Benchmark for RbDy2Cl7 (Pnma)

Volume. Calculations give 27.3 Å³/atom with r²SCAN+rVV10. In the lab it is 28.30 Å³/atom (diffraction).